Task: estimate the SevenNet-l3i5 (machine-learned potential) result for ThIn2F6 (space group P-62m).
Answer: E_form -3.07 eV per atom

Q: What does GGA-PBEsol give for Ag₂ZnSiO₄ (space group I4̄2m, #121)?
A: The E_form is -1.41 eV per atom.

Q: What does r²SCAN give for Pd₂CuAl₃ (space group P4/mmm, #123)?
A: The c-axis resistivity–mean free path product is 13.64 10⁻¹⁶ Ω m².

Task: estimate the DFT-LDA result for Mg₆CuAl (space group Amm2, #38).
Answer: mean atomic volume 18.8 Å3/atom

Task: estimate the HSE result for SrVF₆ (space group R3̄m, #166) (cell parameters taken from BaVF₆).
Answer: largest local spin magnetic moment μ_spin 0.843 μ_B

Task: estimate the r²SCAN result for LaGe (space group Pnma) (on the lattice of ZrGe).
Answer: DOS near EF (about ±0.2 eV) 0.749 states/eV per atom

Q: What does rev-vdW-DF2 give for Pd3Cu (space group Pm-3m)?
A: The DOS near EF (about ±0.2 eV) is 1.035 states/eV per atom.

Task: estimate the MS0 result for PdSn2 (space group Fm-3m) (-1.5% uniaxial strain along [001]).
Answer: mean atomic volume 22.0 Å3/atom
Experimentally, unstrained PdSn2 (I41/acd) has a volume of 21.37 Å³/atom (diffraction).

Task: estimate the r2SCAN+D3(BJ) result for Al₄Se₃SH₄ (space group P1, #1) (remark: doubtful).
Answer: average electron effective mass 0.82 mₑ

Task: estimate the GGA-PBEsol result for LiCu6Ge (space group P-6m2).
Answer: electrical resistivity at 300 K 8.5 μΩ·cm

Q: What does r²SCAN give for HfRhP (space group F-43m)?
A: The average electron effective mass is 0.74 mₑ.

Task: estimate the r2SCAN+D4 result for BaMg₃Te₄ (space group P4/mmm, #123).
Answer: computed Eg (direct) 1.054 eV

Q: What does AM05 give for Hf₂Si (space group I4/mcm, #140) (uniaxial strain ∥ [110]: -1%)?
A: The DOS near EF (about ±0.2 eV) is 0.417 states/eV per atom, the strain energy is 1.391 meV per atom and the uniaxial stress σ (positive in tension) is -2.469 GPa.

Task: estimate the r²SCAN result for NiAl₂ (space group P6̄2m, #189).
Answer: e-ph resistivity at 300 K (I ∥ ab) 16.79 μΩ·cm, c-axis ρe-ph at 300 K 18.82 μΩ·cm, EPC constant λ 0.362 and electron mean free path at 300 K 10.31 nm

Task: estimate the r²SCAN result for YPdAs (space group F-43m).
Answer: density 7.013 g/cm³, mean NN distance 2.749 Å, a 6.349 Å and average distance from the As site to its 4 nearest neighbors 2.749 Å

Q: What does SCAN+rVV10 give for HgSn₄S₅ (space group R3̄m, #166)?
A: The E_form is -0.35 eV per atom.